Calculated properties

Task: estimate the r2SCAN+rVV10, harmonic result for CsCdAs (space group P4/nmm).
Answer: min. optical phonon freq. at Γ (DFT-r2SCAN, neg. if imag.) 55 cm^-1, r2SCAN wavenumber of the highest optical mode at Γ excluding the non-analytical term 171 cm^-1, softest cell-doubling zone-boundary phonon in r2SCAN (imaginary frequencies given as negative) 20 cm^-1, phonon ω_min (r2SCAN, negative if imaginary, else 0) 0 cm^-1, max. phonon freq. (r2SCAN) 183 cm^-1 and first moment of the normalized r2SCAN phonon density of states 94 cm^-1

Task: estimate the r2SCAN result for LiCo4P12 (lithium cobalt phosphide) (space group Im-3).
Answer: ΔE_f -0.49 eV per atom

Task: estimate the r2SCAN result for HfPtSi (hafnium platinum silicide) (space group Pnma).
Answer: volume per atom 16.0 Å³ per atom
In experiments on HfPtSi (Pnma), the volume is 15.91 Å³/atom (diffraction).

Q: What does r2SCAN+rVV10 give for BaB2S (space group P4/mmm)?
A: The ρ_calc is 4.25 g/cm^3, the formation energy ΔE_cp relative to the most competing phases is 19 meV atom⁻¹ and the atomization energy per atom is 5.72 eV per atom.

Q: What does r2SCAN give for TiRhAs (titanium rhodium arsenide) (space group Pnma)?
A: The magnetic moment is 0.00 μB per atom.

Task: estimate the r2SCAN result for V3C2 (vanadium carbide) (space group R-3c).
Answer: ρ_calc 5.77 g/cm^3, formation energy ΔE_cp relative to the most competing phases 50 meV atom⁻¹, atomization energy per atom 6.40 eV per atom and Fermi-level density of states 0.71 per eV per atom

Q: What does r2SCAN give for BaCu3MnN3 (barium copper manganese nitride) (space group P-6m2)?
A: The volume per atom is 14.8 Å³ per atom.

Q: What does r2SCAN give for a (101) slab of Sr3GaO (strontium gallium oxide) (space group Imma)?
A: The γ_surf is 0.61 J m-2.